Calculated properties

Q: What does r2SCAN+rVV10 give for the (01-12) facet of trigonal germanium ditelluride (P-3m1, #164)?
A: The surface energy γ is 0.34 J/m^2.

Task: estimate the r2SCAN meta-GGA result for hexagonal Co₃Pd (P6₃/mmc, #194).
Answer: largest site-resolved magnetic moment 2.05 Bohr magnetons, μ0M 1.46 T, magnitude of the spin polarisation P at the Fermi energy 38 % and energy of the lowest non-ferromagnetic order relative to the ferromagnetic state 95 meV per magnetic atom

Q: What does PBEsol+DMFT at 600 K with a fixed double counting give for tetragonal Nb₄Fe₄Si₇ (I4/mmm, #139)?
A: The percentage of magnetic-ion-derived states at the poorer edge of the DMFT gap Eg, reported as 0 if Eg is zero or set by a wide band is 0.00 %.

Q: What does r2SCAN+rVV10 give for rhombohedral ScInTe₃ (R3m, #160)?
A: The formation energy from the elements is -0.92 eV/atom.

Q: What does HSE06 hybrid DFT give for hexagonal SrP (P-62m, #189)?
A: The theoretical direct band gap is 1.85 eV, the theoretical density is 3.48 g/cm³ and the energy relative to competing phases is -35 meV/atom.

Q: What does G₀W₀@r2SCAN give for Ag2CdGeTe4 (I-4)?
A: The smallest direct energy gap from single-shot GW with r²SCAN orbitals and eigenvalues is 0.74 eV and the energy difference between the lowest direct and fundamental quasiparticle gaps (G₀W₀, r²SCAN starting point) is 0.00 eV.

Task: estimate the r2SCAN meta-GGA result for WAlB (Cmcm).
Answer: bulk modulus B0 245 GPa

Q: What does r2SCAN meta-GGA give for monoclinic Al₄HfO₈ (C2/m, #12)?
A: The theoretical energy band gap is 4.36 eV.

Task: estimate the PBEsol+DMFT at 600 K with a fixed double counting, paramagnetic result for rhombohedral Mn₃Fe₂₆ (R3m, #160).
Answer: DMFT spectral gap in the paramagnetic state 0.0 eV, largest equal-time local moment along one axis in DMFT 2.72 Bohr magnetons and largest screened local moment along one axis from paramagnetic DMFT 2.40 Bohr magnetons

Task: estimate the r2SCAN meta-GGA result for Mn23B6 (Fm-3m).
Answer: bulk modulus B0 104 GPa

Task: estimate the DFT (PBEsol) result for the (1 1 1) facet of half-Heusler yttrium platinum antimonide (remark: may be polar).
Answer: surface energy γ 1.49 J/m^2

Task: estimate the spin-polarised G₀W₀@HSE06 result for CaV2O5 (Pmmn).
Answer: E(lowest unoccupied d) − E_CBM (G₀W₀/HSE06) 0.00 eV

Task: estimate the a test of r2SCAN+U's magnetic order (no splitting calculated) result for monoclinic Sm₂MnTiO₆ (P2₁/c, #14) (remark: not an altermagnet).
Answer: mean altermagnetic spin-splitting energy calculated with the HSE06 hybrid functional 0.000 eV

Q: What does HSE06+D3 give for tetragonal BaAg₂GeS₄ (I-42m, #121)?
A: The theoretical direct band gap is 2.02 eV, the theoretical band gap in the presence of spin-orbit coupling is 1.67 eV, the theoretical density is 5.10 g/cm³ and the energy relative to competing phases is -49 meV/atom.
Measurements on BaAg2GeS4 (I-42m) find a band gap of 2.02 eV (powder, UV-Vis-NIR diffuse reflectance) and a density of 4.93 g/cm³ (tetragonal, calculated from X-ray cell).

Task: estimate the G₀W₀@HSE06 with spin-orbit coupling result for tetragonal Pt₅InAs (P4/mmm, #123).
Answer: E_inv (G0W0, negative for inverted bands) -2.67 eV and classification margin from one-shot GW 1.04 eV

Q: What does r2SCAN meta-GGA give for Ba4Nb4O11 (P4/mmm)?
A: The average volume per atom is 14.5 Å3/atom.

Task: estimate the HSE06 hybrid DFT result for SiNCl (Pca21).
Answer: theoretical direct band gap 7.00 eV

Task: estimate the r2SCAN meta-GGA result for rhombohedral Ba₂Sr(AsO₄)₂ (R-3m, #166).
Answer: net magnetization 0.00 Bohr magnetons per atom

Task: estimate the r2SCAN meta-GGA result for monoclinic NiCo2Se4 (C2/m).
Answer: bulk modulus B0 80 GPa

Q: What does r2SCAN+rVV10 give for monoclinic La₂CuS₄ (P2₁/c, #14)?
A: The average volume per atom is 21.9 Å3/atom.
Experiment gives La2CuS4 (P21/c) a volume of 21.90 Å³/atom (diffraction).

Task: estimate the PBEsol+DMFT at 600 K with a fixed double counting, paramagnetic result for Ti2MoGe2 (P4/mbm).
Answer: DMFT spectral gap in the paramagnetic state 0.0 eV, ratio of the DMFT effective mass to the band mass 1.15, DMFT-calculated electronic heat capacity coefficient per f.u. 4.7 mJ/(mol K²), largest equal-time local moment along one axis in DMFT 1.76 Bohr magnetons and largest screened local moment along one axis from paramagnetic DMFT 0.09 Bohr magnetons

Q: What does HSE06 with spin-orbit coupling give for orthorhombic copper(I) tetrathiophosphate (Pmn2₁, #31)?
A: The difference between the direct and fundamental band gaps (HSE06+SOC) is 0.10 eV and the SOC-induced band gap narrowing (HSE06) is 0.00 eV.

Task: estimate the r2SCAN meta-GGA result for Li3Ho5S8 (I4/mmm).
Answer: shear modulus of elasticity 51.4 GPa and Young's modulus 127 GPa

Q: What does r2SCAN meta-GGA give for the (111) surface of TaB (Cmcm)?
A: The surface energy γ is 3.31 J/m^2.

Task: estimate the r2SCAN meta-GGA result for low quartz (silicon(IV) oxide).
Answer: bulk modulus B0 38 GPa
Experiment gives it a bulk modulus of 37.8 GPa (α-quartz, 298 K, adiabatic, constant electric field).

Task: estimate the HSE06 hybrid DFT result for orthorhombic lithium dihydrogen arsenate (Pna2₁, #33).
Answer: theoretical energy band gap 6.30 eV

Q: What does r2SCAN meta-GGA give for cubic Mn₂RuGa (F-43m, #216)?
A: The theoretical density is 8.40 g/cm³, the energy relative to competing phases is -33 meV/atom, the atomization energy per atom is 4.19 eV/atom and the DOS(EF) is 0.34 per eV per atom.

Task: estimate the r2SCAN meta-GGA result for B2 PdCu (Pm-3m).
Answer: shear modulus of elasticity 50 GPa and Young's modulus 137 GPa

Q: What does r2SCAN meta-GGA give for perovskite strontium ferrate(IV)?
A: The formation energy from the elements is -2.28 eV/atom.

Q: What does r2SCAN meta-GGA give for the (0001) surface of ErCuIn (P-62m)?
A: The surface energy γ is 1.39 J/m^2.

Task: estimate the r2SCAN meta-GGA result for LaAsTe (Pnma).
Answer: theoretical density 6.54 g/cm³, energy relative to competing phases -45 meV/atom and atomization energy per atom 4.53 eV/atom

Q: What does r2SCAN meta-GGA give for the (10-10) facet of hexagonal TiVGeC (P6₃mc, #186)?
A: The surface energy γ is 1.76 J/m^2.